{"compound": "KLa2NbO6", "space_group": "C2/m, #12", "system": "(001) biaxial strain, ε = +2%", "method": "HSEsol", "calculated electronic band gap [eV]": 5.22}
{"compound": "Ba2BiSb2", "space_group": "Immm, #71", "method": "HSE06", "calculated electronic band gap [eV]": 0.00}
{"compound": "2H-GaP", "system": "(10-10) biaxial strain, ε = +3.6%", "experimental value": "GaP (wurtzite, P63mc): band gap 2.13 eV (nanostructure, 4 K)", "method": "HSE06", "calculated electronic band gap [eV]": 1.73}
{"compound": "LiNbO3-type ZnSnO3", "experimental value": "band gap 3.4 eV", "method": "TASK", "calculated electronic band gap [eV]": 2.85}
{"compound": "B2PSb", "space_group": "Pmc21", "method": "PBEsol+D3", "calculated electronic band gap [eV]": 0.30}
{"compound": "Ag8Al", "space_group": "I4/mmm, #139", "system": "(110) biaxial strain, ε = +3%", "method": "HISS", "calculated electronic band gap [eV]": 0.00}
{"compound": "CuAl5", "space_group": "C2/m, #12", "method": "rev-vdW-DF2", "calculated electronic band gap [eV]": 0.00}
{"compound": "RbPbSbBr2Cl4", "space_group": "C2", "method": "HSE06", "calculated electronic band gap [eV]": 3.62}
{"compound": "In4AlGaP2As4", "space_group": "Cm", "system": "+0.75% biaxial strain in the (001) plane", "method": "r2SCAN", "calculated electronic band gap [eV]": 0.53}
{"compound": "HgAlPSe", "space_group": "R3m, #160", "method": "LAK", "calculated electronic band gap [eV]": 1.24}
{"compound": "W3NbC2N2", "space_group": "Pmm2", "system": "on the lattice of Ta3NbC2N2", "method": "PBEsol+SOC", "calculated electronic band gap [eV]": 0.00}
{"compound": "HfCoNiSi3", "space_group": "R3m", "system": "at 6 GPa", "method": "HSE06", "calculated electronic band gap [eV]": 0.00}
{"compound": "Ga2O3", "space_group": "R3m, #160", "system": "lattice parameters set to Al2O3 values", "experimental value": "unstrained Ga2O3 (β, monoclinic): band gap 4.6 eV (direct, approximate)", "method": "LAK", "calculated electronic band gap [eV]": 4.20}
{"compound": "LaZnGa2", "space_group": "R-3m, #166", "method": "LAK", "calculated electronic band gap [eV]": 0.00}
{"compound": "SrPdBr6", "space_group": "R-3m", "method": "HSE06", "calculated electronic band gap [eV]": 1.13}
{"compound": "ScTiSnN", "space_group": "P-6m2, #187", "method": "HSE06", "calculated electronic band gap [eV]": 0.00}
{"compound": "In2MnZnF6", "space_group": "Fm-3m, #225", "system": "(110)-plane biaxial strain: +2%, cell clamped out of plane", "method": "PBEsol", "calculated electronic band gap [eV]": 1.60}
{"compound": "ordered In0.4Al0.6P0.2As0.8", "space_group": "I-4m2, #119", "system": "sheared by +2.4% between the [001] and [100] axes", "method": "HSE06", "calculated electronic band gap [eV]": 1.76}
{"compound": "SrCaSc2Sb2O2", "space_group": "Pmm2", "method": "PBEsol", "calculated electronic band gap [eV]": 0.00}
{"compound": "SrAu2Cd", "space_group": "R-3m, #166", "system": "lattice parameters set to SrAu2In values", "method": "HSE06", "calculated electronic band gap [eV]": 0.00}
{"compound": "AlBN2", "space_group": "Pm, #6", "system": "(100) biaxial strain, ε = -0.75%", "method": "HLE16", "calculated electronic band gap [eV]": 2.34}
{"compound": "Mg2Sc2Ni", "space_group": "I4/mmm, #139", "method": "OFR2", "calculated electronic band gap [eV]": 0.00}
{"compound": "1T-VTe2", "space_group": "P-3m1", "system": "-3% biaxial strain in the (0001) plane", "method": "r2SCAN+D3(BJ)", "calculated electronic band gap [eV]": 0.00}
{"compound": "In3Ga2B2P7", "space_group": "R3m, #160", "method": "HSE06", "calculated electronic band gap [eV]": 0.52}